Simulation summary

crystal & space group & case & functional & result & experiment \\
\hline
trigonal ordered W$_{0.5}$Mo$_{0.5}$S$_{1.5}$Se$_{0.5}$ & #156 & pressure: 1 GPa & PBE+D3(BJ) & theoretical direct band gap 1.656 eV & - \\
orthorhombic ordered Ta$_{0.375}$Nb$_{0.625}$N & #44 & - & PET-OMAD-S (machine-learned potential) & formation enthalpy -1.32 eV/atom & - \\
PbFCl-type BiOBr & - & (001) biaxial strain, ε = +1.6% & LDA & directional harmonic mean hole mass ⟨1/m$_h$*⟩⁻¹ 1.206 m_0 & - \\
Co3NiSi4 & R3 & +1.2% uniaxial strain along [0001] & LDA & cell volume per atom 10.5 A^3/atom & - \\
monoclinic RuCoAl$_2$ & #4 & (100) biaxial strain, ε = +1.5% & PET-OMAD-S (machine-learned potential) & total energy per atom referenced to zero strain 5.432 meV atom⁻¹; mean biaxial stress (tension positive) 4.384 GPa & - \\
L10 NiPt & P4/mmm & - & r²SCAN & near-Fermi-level density of states (DOS, window half-width ≈ 0.2 eV) 1.083 states/eV per atom; mean carrier speed at the Fermi energy 4.114 10⁵ m/s; spin polarization ratio near the Fermi energy -64.93 %; largest atomic spin magnetic moment 0.881 μB & Ni0.5Pt0.5 (alloy, Fm-3m): ordered moment = 0.28 μB (for Ni, magnetic diffuse neutron scattering) \\
orthorhombic TaSb$_2$VO$_{10}$ & #38 & (010) biaxial strain, ε = +0.75% & PET-MAD-S 1.6 (machine-learned potential) & total energy per atom referenced to zero strain 1.400 meV atom⁻¹; mean biaxial stress (tension positive) 1.799 GPa & - \\
monoclinic ordered Sn$_{0.5}$Si$_{1.5}$GeC & #8 & (010) biaxial strain, ε = -0.5% & GGA-PBE & lattice parameter along the a axis 16.23 angstrom; b-axis lattice constant 3.062 angstrom; lattice parameter c 5.277 angstrom; theoretical density 4.745 g/cc; mean nearest-neighbour distance 2.084 angstrom; min. Ge–1NN distance 2.486 angstrom & - \\
TiVO$_4$ & - & sheet, uniaxially strained in-plane by +1.5%, normal to a shortest lattice vector & PW91 & net spin moment 0.17 μB per atom & - \\
tetragonal TiCo$_2$Al & #123 & uniaxially strained by -4.5% along [001] & LDA & near-Fermi-level density of states (DOS, window half-width ≈ 0.2 eV) 0.830 states/eV per atom; mean carrier speed at the Fermi energy 2.735 10⁵ m/s; largest atomic spin magnetic moment 0.001 μB; total energy per atom referenced to zero strain 16.35 meV atom⁻¹; longitudinal stress in uniaxial tension (+) or compression (−) -10.47 GPa & unstrained TiCo2Al (Fm-3m): ordered moment = 0.35 μB (for Co) \\
ZrMoS4 & - & sheet & GGA-PBE & work function φ 6.15 eV & - \\
rhombohedral ordered AlP$_{0.875}$As$_{0.125}$ & #160 & (0001) biaxial strain, ε = +0.75% & PET-OMAD-S (machine-learned potential) & cell volume per atom 21.0 A^3/atom & - \\